According to optB88-vdW, LaOs2 in P63/mmc, No. 194 has a mean atomic volume of 19.4 Å³ per atom. As measured, LaOs2 (Fd-3m) has a volume of 19.29 Å³/atom (diffraction).